DFT results

Q: What does r2SCAN+U give for Al₇Cu₄SbO₁₆ (P2/m, #10)?
A: The average volume per atom is 10 Å^3/atom.

Task: estimate the r2SCAN result for Ca₇Sr₂₄LiO₃₂ (R3m, #160).
Answer: average volume per atom 16 Å^3/atom

Q: What does r2SCAN+U+rVV10 give for CrCoTeO₆ (P2₁2₁2, #18)?
A: The average volume per atom is 12 Å^3/atom.

Q: What does HSE06+D3 give for HgAu2GeTe2Se2 (C2)?
A: The average volume per atom is 26 Å^3/atom.

Q: What does r2SCAN give for Sr2Rh3Sn (R-3m)?
A: The average volume per atom is 21 Å^3/atom.

Q: What does r2SCAN give for half-Heusler lithium zinc arsenide?
A: The average volume per atom is 17 Å^3/atom.

Q: What does r2SCAN+rVV10 give for BiGeTe₃ (R3̄, #148)?
A: The average volume per atom is 34 Å^3/atom.

Task: estimate the r2SCAN result for Lu2Ni2Hg (Cmmm).
Answer: average volume per atom 19 Å^3/atom

Q: What does r2SCAN+rVV10 give for BiIn₂As (P4̄m2, #115)?
A: The average volume per atom is 33 Å^3/atom.

Q: What does r2SCAN give for Sc₃As₂S (Immm, #71)?
A: The average volume per atom is 20 Å^3/atom.

Q: What does r2SCAN give for ScMg₆LiO₈ (P4/mmm, #123)?
A: The average volume per atom is 9 Å^3/atom.

Q: What does r2SCAN+rVV10 give for Zn₇Cu (P6̄m2, #187)?
A: The average volume per atom is 13 Å^3/atom.

Task: estimate the r2SCAN result for Y4TiN5 (I4/mmm).
Answer: average volume per atom 14 Å^3/atom

In the lab, Zn4KSbO7 (P63mc) shows a volume of 12.50 Å³/atom (293 K, diffraction).
Task: estimate the r2SCAN result for Zn₄KSbO₇ (P6₃mc, #186).
Answer: average volume per atom 12 Å^3/atom

Q: What does r2SCAN give for Pt₃Ac (Pm3̄m, #221)?
A: The average volume per atom is 20 Å^3/atom.

Task: estimate the r2SCAN+rVV10 result for K3Mg2F7 (I4/mmm).
Answer: average volume per atom 14 Å^3/atom

Q: What does r2SCAN give for CaGe (Cmcm)?
A: The average volume per atom is 25 Å^3/atom.

Task: estimate the r2SCAN0 result for Ba8HfZr7O24 (Pm-3m).
Answer: average volume per atom 15 Å^3/atom

Q: What does r2SCAN give for Mg5CdO6 (C2/m)?
A: The average volume per atom is 10 Å^3/atom.

Q: What does r2SCAN give for OsTcTi₂ (Fm3̄m, #225)?
A: The average volume per atom is 15 Å^3/atom.

Task: estimate the r2SCAN result for zincblende beryllium telluride.
Answer: average volume per atom 23 Å^3/atom

Q: What does r2SCAN+rVV10 give for GaCsS₃ (P2₁/c, #14)?
A: The average volume per atom is 28 Å^3/atom.

Task: estimate the r2SCANh result for Cu₁₆TlB₁₅Se₃₂ (I4̄, #82).
Answer: average volume per atom 17 Å^3/atom

Q: What does r2SCAN+rVV10 give for In₄CdAs₄Se (R3m, #160)?
A: The average volume per atom is 28 Å^3/atom.